{"formula": "Al7P4Sb3", "sg": "R3", "case": "-1% biaxial strain in the (11-20) plane", "xc": "TPSSh", "calculated energy gap [eV]": 1.72}
{"formula": "HgN6", "sg": "P2_1/c, No. 14", "case": "+0.75% (100) biaxial strain", "xc": "HSE06+D3(BJ)", "calculated energy gap [eV]": 3.63}
{"formula": "Bi4MgPd3Sr2", "sg": "P-4m2, No. 115", "xc": "HSE", "calculated energy gap [eV]": 0.00}
{"formula": "CuAu-ordered In0.5Ga0.5P", "sg": "P-4m2, No. 115", "case": "-2.4% (001) biaxial strain", "xc": "GW (G0W0@PBEsol)", "calculated energy gap [eV]": 1.70, "measured": "unstrained In0.5Ga0.5P (alloy, F-43m): band gap 1.9 eV (295 K)"}
{"formula": "PtFr2H4", "sg": "I4/mmm, No. 139", "xc": "GGA-PBEsol", "calculated energy gap [eV]": 2.13}
{"formula": "La4SiO8", "sg": "C2/m, No. 12", "xc": "HSE", "calculated energy gap [eV]": 4.25}
{"formula": "Ru6CuRhAl16", "sg": "C2/m", "case": "+3% biaxial strain in the (001) plane, other dimensions held", "xc": "r²SCAN", "calculated energy gap [eV]": 0.00}
{"formula": "GaPd2", "sg": "I4/mcm, No. 140", "xc": "HSE", "calculated energy gap [eV]": 0.00}